Calculated properties

[PET-OMat-S (machine-learned potential)] Y4As3Sb in Cmmm (remark: without LO-TO splitting): highest phonon wavenumber at q = 0 (without LO–TO splitting) = 201 cm-1
[vdW-DF3-opt2] ZrRh3 in Pm-3m, fixed TiRh3 cell (remark: without LO-TO splitting): highest phonon wavenumber at q = 0 (without LO–TO splitting) = 264 cm-1
[r²SCAN] Cd2In3GaO8 in R-3m (remark: without LO-TO splitting): highest phonon wavenumber at q = 0 (without LO–TO splitting) = 625 cm-1
[r²SCAN] MgZrCo in Cmcm, at a pressure of 6 GPa (remark: without LO-TO splitting): highest phonon wavenumber at q = 0 (without LO–TO splitting) = 312 cm-1
[r²SCAN] AcZn2VN4 in I-42m, -1% [001] uniaxial strain (remark: without LO-TO splitting): highest phonon wavenumber at q = 0 (without LO–TO splitting) = 790 cm-1
[PET-OMAD-S (machine-learned potential)] Au2HgSnSeTe3 in Cm (remark: without LO-TO splitting): highest phonon wavenumber at q = 0 (without LO–TO splitting) = 187 cm-1
[GGA-PBEsol] YPt2Zn in I4/mmm (remark: without LO-TO splitting): highest phonon wavenumber at q = 0 (without LO–TO splitting) = 220 cm-1
[PET-OMat-S (machine-learned potential)] Ba2SrRuO6 in I4/m, -1.5% isotropic strain within the (001) plane (remark: not the ground state; without LO-TO splitting): highest phonon wavenumber at q = 0 (without LO–TO splitting) = 704 cm-1
[PET-MAD-S 1.6 (machine-learned potential)] MgCd4ZnS6 in P3m1 (remark: without LO-TO splitting): highest phonon wavenumber at q = 0 (without LO–TO splitting) = 384 cm-1
[r²SCAN] magnesium metasilicate (MgSiO3) in R32 (remark: without LO-TO splitting): highest phonon wavenumber at q = 0 (without LO–TO splitting) = 843 cm-1 [expt.: MgSiO3 (R-3): highest zone-centre phonon = 802 cm⁻¹ (powder, 293 K, Raman spectroscopy)]
[PET-OMAD-S (machine-learned potential)] PbSnSe2 in P4/mmm (remark: without LO-TO splitting): highest phonon wavenumber at q = 0 (without LO–TO splitting) = 93 cm-1
[GGA-PBEsol] BeAl2SiN4 in I-42m (remark: without LO-TO splitting): highest phonon wavenumber at q = 0 (without LO–TO splitting) = 802 cm-1
[r²SCAN] Sr2MgAlIn2 in Cm, +2.25% [010] uniaxial strain (remark: without LO-TO splitting): highest phonon wavenumber at q = 0 (without LO–TO splitting) = 231 cm-1
[r²SCAN] TlPbTeBr in R3m (remark: without LO-TO splitting): highest phonon wavenumber at q = 0 (without LO–TO splitting) = 117 cm-1
[optPBE-vdW] SrCdSi in P6_3/mmc, fixed SrAgSi cell (remark: without LO-TO splitting): highest phonon wavenumber at q = 0 (without LO–TO splitting) = 308 cm-1
[SG4] Ba2BiI in R-3m (remark: without LO-TO splitting): highest phonon wavenumber at q = 0 (without LO–TO splitting) = 102 cm-1
[optB88-vdW] Ca2Al2Se5 in P-3m1 (remark: without LO-TO splitting): highest phonon wavenumber at q = 0 (without LO–TO splitting) = 455 cm-1
[GGA-PBEsol] Sr2MnSeO6 in I4/m (remark: not the ground state; without LO-TO splitting): highest phonon wavenumber at q = 0 (without LO–TO splitting) = 643 cm-1
[PET-OMat-S (machine-learned potential)] Ag3VTe4 in P-43m (remark: without LO-TO splitting): highest phonon wavenumber at q = 0 (without LO–TO splitting) = 257 cm-1
[GGA-PBEsol] HfNi2Si2 in I4/mmm (remark: without LO-TO splitting): highest phonon wavenumber at q = 0 (without LO–TO splitting) = 520 cm-1
[HSE] PdAlSn in F-43m (remark: without LO-TO splitting): highest phonon wavenumber at q = 0 (without LO–TO splitting) = 208 cm-1
[GGA-PBEsol] Mg4Si3GeN8 in P1, -1.2% [010] uniaxial strain (remark: without LO-TO splitting): highest phonon wavenumber at q = 0 (without LO–TO splitting) = 920 cm-1
[GGA-PBEsol] Ba2CuNiGe6 in Amm2, at a pressure of 4 GPa (remark: without LO-TO splitting): highest phonon wavenumber at q = 0 (without LO–TO splitting) = 238 cm-1
[SevenNet-l3i5+D3(BJ) (machine-learned potential)] Li2TlPO4 in I-42m (remark: without LO-TO splitting): highest phonon wavenumber at q = 0 (without LO–TO splitting) = 931 cm-1